* NaCl-type potassium iodide: r2SCAN0 formation energy -1.77 eV per atom [experimental value: formation enthalpy = -330 kJ/mol (298 K, thermochemical table)]